Within HSE06 hybrid DFT, a substitutional Cd impurity at the In site (Cd_In) in a sheet of In₂Si₂P₃Br₃ (with 25% cadmium) (remark: doubtful: the k-mesh, or the interpolation on it, may be too coarse) is found to have a theoretical widest gap near the Fermi level of 1.951 eV.
A neutral Sn vacancy (site 1 of 2) in MgZnSn3O8 in Cm (26-atom cell) was studied in HSE06 hybrid DFT, where its theoretical widest gap near the Fermi level equals 1.905 eV, its theoretical gap between filled and empty levels equals 1.905 eV, its net spin moment of the cell equals 4 μB and its largest spin moment on one atom equals 0.850 μB.
A substitutional Cu impurity at the Al site (Cu_Al) (6-fold site) in sillimanite (Al₂SiO₅) in Pnma (1 out of 8) was studied in HSE06 hybrid DFT, where its theoretical widest gap near the Fermi level equals 3.797 eV, its theoretical gap between filled and empty levels equals 2.525 eV, its net spin moment of the cell equals 2 μB and its largest spin moment on one atom equals 1.181 μB. As measured, undoped Al2SiO5 (Pnma) has a band gap of 9.1 eV (single crystal, XPS valence edge plus core-level electron energy loss onset).
A substitutional Ga impurity at the Al site (Ga_Al) in Rb₆AlSb₃ in P2₁/m (1 out of 4) was studied in HISS, where its theoretical widest gap near the Fermi level equals 1.051 eV and its theoretical gap between filled and empty levels equals 1.051 eV.